First-principles data

| Crystal | Space group | experimental value | Theory | net magnetization [μB per atom] |
|---|---|---|---|---|
| Sc4FeRh5 | P4/mmm | - | r2SCAN meta-GGA | 0.00 |
| FrNiVF6 | Imma | - | r2SCAN+U | 0.00 |
| Ac2PuN4 | I4/mmm | - | r2SCAN meta-GGA | 0.29 |
| VFeRuZn | F-43m | - | r2SCAN meta-GGA | 0.00 |
| UAsTe | P4/nmm | UAsTe (I4/mmm): saturation moment per atom = 0.43 μB (magnetization) | r2SCAN+rVV10 | 0.84 |
| Ce2NiSe4 | P2_1/m | - | r2SCAN meta-GGA | 0.18 |
| Ni6Pd5Pt | Immm | - | r2SCAN meta-GGA | 0.62 |
| Mn3F8 | Cc | - | r2SCAN+U+rVV10 | 1.18 |